DFT results

Within PBE, rhombohedral PdHfO₃ (R3̄) (+1% axial strain in the [0001] direction) is found to have a mean transverse strain of -0.281 %.

orthorhombic VWN₂ (Pmn2₁) ((001) biaxial strain, ε_∥ = +4.5%, ε_⊥ = 0) was studied in PBEsol, where its density of states within about 0.2 eV of the Fermi level equals 0.710 states/eV per atom, its energy relative to the unstrained cell equals 66.60 meV/atom and its mean in-plane stress, positive in tension equals 19.53 GPa.

tetragonal TiVCN (P4/mmm) (+3% axial strain in the [001] direction) was studied in CHGNet 0.3.0 (machine-learned potential), where its energy relative to the unstrained cell equals 4.735 meV/atom and its uniaxial stress, positive in tension equals 4.710 GPa.

rhombohedral Rh₂S₃ (R3̄c) (under an applied pressure of 1.5 GPa) was studied in PBE (remark: without LO-TO splitting), where its highest zone-center phonon equals 417 cm-1.

Within revPBE, trigonal Y₂Ag₂MgSn (P3m1) is found to have a density of states within about 0.2 eV of the Fermi level of 0.858 states/eV per atom.

Within r²SCAN, CsNi2F7 (Cmmm) is found to have a largest spin moment on one atom of 2.100 μB.

Within r²SCAN, monoclinic BaFe₄O₆ (C2/m) is found to have a largest spin moment on one atom of 3.820 μB.

diamond cubic Sn was studied in r²SCAN, where its shear modulus (Hill average) equals 25.31 GPa, its Young's modulus (Hill average) equals 63.60 GPa, its elastic constant C11 equals 67.45 GPa, its elastic constant C12 equals 31.57 GPa, its elastic constant C44 equals 31.88 GPa and its Poisson's ratio (Hill average) equals 0.257. Experiment gives it a C11 of 69 GPa (inelastic neutron scattering), a C12 of 29 GPa (diamond) and a C44 of 36.2 GPa (gray tin, 300 K). Experiment gives Sn (I41/amd) a Poisson's ratio of 0.36. Experiment gives Sn (body-centred tetragonal, I41/amd) a Young's modulus of 55 GPa. Experiment gives Sn (β, I41/amd) a shear modulus of 18.4 GPa (293 K).

Within PET-OMat-S (machine-learned potential), trigonal TiMoN₂ (P3m1) (+1.2% (0001) biaxial strain) is found to have an energy relative to the unstrained cell of 4.205 meV/atom and a mean in-plane stress, positive in tension of 5.322 GPa.

Within PBE, orthorhombic Rh₂Sn (Pnma) (-1% axial strain in the [010] direction) is found to have a volume of 16.1 Å³/atom. In experiments on unstrained Rh2Sn (Pnma), the volume is 15.94 Å³/atom (diffraction).

Within CHGNet 0.3.0+D3(BJ) (machine-learned potential), cubic YF₃ (Pm3̄m) (remark: without LO-TO splitting) is found to have a highest zone-center phonon of 341 cm-1. When YF3 (Pnma) is measured, the highest zone-centre phonon is 514 cm⁻¹ (295 K, polarized Raman).

Within MS2, HfTaCN (P4/mmm) is found to have a formation energy of -1.17 eV/atom.

Within LDA, trigonal Zn₂SSe (P3m1) (-1.6% (0001) biaxial strain) is found to have a hole mass (harmonic mean over directions) of 0.335 m_e.

Within PET-OMat-S (machine-learned potential), orthorhombic Hf₃TiN₄ (Imm2) is found to have a volume of 11.2 Å³/atom.

monoclinic CrAsP₃ (C2/c) was studied in PBE, where its formation energy equals -0.18 eV/atom.

Within PBEsol, orthorhombic ScAlTe₂H₂ (Pmm2) (under an applied pressure of 4 GPa) is found to have a lattice constant a of 3.380 Å, a lattice constant b of 3.874 Å, a lattice constant c of 7.214 Å, a density of 5.786 g/cm³, a mean distance to the nearest neighbour of 2.203 Å and a shortest distance from H to its first shell of neighbours of 1.820 Å.

trigonal Ti₂VS₂Se₄ (P3m1) was studied in rev-vdW-DF2, where its magnetic moment equals 0.11 μB/atom.

Within PBE, tetragonal Mg₄SiGe (P4/mmm) ([100] axis strained by +3%, remaining dimensions unchanged) is found to have a lowest optical phonon at the zone centre (negative if imaginary) of 125.6 cm⁻¹.

BaPbAsI (Pmm2) was studied in PBE, where its formation energy equals -0.73 eV/atom.

Within PET-OMat-S (machine-learned potential), orthorhombic ZrNbSi₂ (Pmmm) is found to have a formation energy of -0.43 eV/atom.

Within PBEsol, triclinic Zn₄SnGeSi₂N₈ (P1) is found to have a hole mass (harmonic mean over directions) of 0.650 m_e.

Within HSE06@PBE, monoclinic InGa₄AlN₆ (Cm) (-2% (010) biaxial strain) is found to have a calculated band gap of 3.00 eV.

Within LDA, zinc-blende InP (F4̄3m) is found to have a calculated smallest direct gap of 0.414 eV. When it is measured, the band gap is 1.34 eV (zinc blende, 300 K).

Within PBEsol, hcp Li (P6₃/mmc) is found to have a density of states within about 0.2 eV of the Fermi level of 0.492 states/eV per atom and a mean Fermi velocity of 7.817 10⁵ m/s.